Within PBEsol+DMFT, Zn3CoBa (space group Pm-3m, cubic) is found to have a largest lasting moment of a d shell in the paramagnet of 0.109 μB, a largest instantaneous moment of a d shell of 1.275 μB and a mass enhancement of the quasiparticles of 1.158. Within rev-vdW-DF2, SbOBr2I (space group C2/m) is found to have a mean distance from the Sb site to its 2 nearest neighbours of 1.981 Å. Sn2TiSc3N2 (space group P3m1, trigonal) was studied in mBEEF (remark: doubtful: it includes the strain energy of another functional's geometry), where its energy of formation equals -1.28 eV/atom. Within PBEsol, Pt2TaSSe5 (space group P3m1, trigonal) (remark: doubtful: it includes the strain energy of another functional's geometry) is found to have an energy of formation of -0.49 eV/atom. Within PBEsol, NiPt4Co2Fe (space group P2/m, monoclinic) (ε_biax = -0.5% in the (100) plane) is found to have a volume of 13.0 Å³/atom. Al3Ag4La (space group R-3m, rhombohedral) was studied in SCAN (remark: doubtful: it includes the strain energy of another functional's geometry), where its energy of formation equals -0.29 eV/atom. Mg2SbP3 (space group Cmc21) was studied in GW (G₀W₀@PBEsol), where its calculated band gap equals 1.53 eV. C12H8N2O4 (space group P-1, triclinic) (at p = 1 GPa) was studied in r2SCAN+D4 (remark: doubtful), where its hole mass (harmonic mean over directions) equals 4.944 m_e. Within rVV10, CrRhTe (space group Cmcm) (at 4 GPa) is found to have a lattice constant a of 3.783 Å, a lattice constant b of 15.88 Å, a lattice constant c of 3.855 Å, a density of 8.105 g/cm³, a mean distance to the nearest neighbour of 2.502 Å and a mean distance from the Rh site to its 10 nearest neighbours of 2.641 Å. In4Pt4Co4Zr3Hf (space group P-43m, cubic) (parallel magnetic moments) was studied in mBEEF, where its density of states within about 0.4 eV of the Fermi level equals 0.250 states/eV per atom, its spin polarisation near the Fermi level equals 53.89 % and its largest spin moment on one atom equals 1.776 μB. Within PBEsol+DMFT, Ni4HfMg (space group F-43m, cubic) is found to have a largest lasting moment of a d shell in the paramagnet of 0.069 μB, a largest instantaneous moment of a d shell of 1.004 μB and a mass enhancement of the quasiparticles of 1.356. Experiment gives LuAsO4 (I41/amd) a volume of 12.53 Å³/atom (diffraction). LuAsO4 (space group P4/nbm, tetragonal) was studied in SevenNet-l3i5 (machine-learned potential), where its volume equals 11.3 Å³/atom. A15 Mo3Si (space group Pm-3n) (-1.5% uniaxial strain along [001]) was studied in PET-OMAD-S (machine-learned potential), where its energy relative to the unstrained cell equals 4.491 meV/atom and its uniaxial stress, positive in tension equals -6.824 GPa. Zr3PtPdNiAl3 (space group P-62m) was studied in r2SCAN, where its density of states within about 0.4 eV of the Fermi level equals 0.426 states/eV per atom and its energy relative to the P-6 order equals -2.344 meV/atom. Within MACE-MPA-0 (machine-learned potential), Mn7Ir (space group Fm-3m, cubic) (remark: without LO-TO splitting) is found to have a top optical phonon of 133 cm-1. AlFe2Hf (space group P4/mmm, tetragonal) (P4/mmm configuration, 33% heteroatomic pairs) was studied in PBEsol, where its calculated band gap equals 0.00 eV. Within WC, MgBaPH (space group P4/nmm, tetragonal) (in the unit cell of BaMgAsH) is found to have a calculated band gap of 1.35 eV. Within r2SCAN, NiCuRb2Cl6 (space group P-3m1, trigonal) (ε_biax = -1% in the (0001) plane) is found to have a lattice constant a of 6.890 Å, a lattice constant c of 5.922 Å, a density of 3.450 g/cm³, a mean distance to the nearest neighbour of 2.613 Å, a shortest distance from Cl to its first shell of neighbours of 2.402 Å and a longest distance from Cl to its first shell of neighbours of 2.424 Å. Experimentally, unstrained Ta3N5 (Cmcm) has a volume of 12.73 Å³/atom (diffraction). anosovite-type Ta3N5 (-1.5% [100] uniaxial strain) was studied in PBEsol, where its volume equals 12.7 Å³/atom. Within PET-OMat-S+D3(BJ) (machine-learned potential), C2H6N10O2 (space group P-1) (at 4 GPa) (remark: without LO-TO splitting) is found to have a top optical phonon of 3050 cm-1. Within SCAN+rVV10, PdPt2Ni2Ru (space group P4/mmm, tetragonal) (ε_biax = +2% in the (001) plane) (remark: doubtful) is found to have a density of states within about 0.2 eV of the Fermi level of 1.028 states/eV per atom, a spin polarisation near the Fermi level of -49.37 % and a largest spin moment on one atom of 0.911 μB. Within AM05, VZr2Hf3N6 (space group P3m1, trigonal) (ε_biax = +1% in the (0001) plane) is found to have a density of states within about 0.4 eV of the Fermi level of 0.437 states/eV per atom. AgCuAlInTe4 (space group I-4) was studied in PBEsol, where its calculated smallest direct gap equals 0.178 eV. Within rMS-RPBEl, BiSn2Au4Sb (space group I-4m2, tetragonal) is found to have a volume of 23.5 Å³/atom.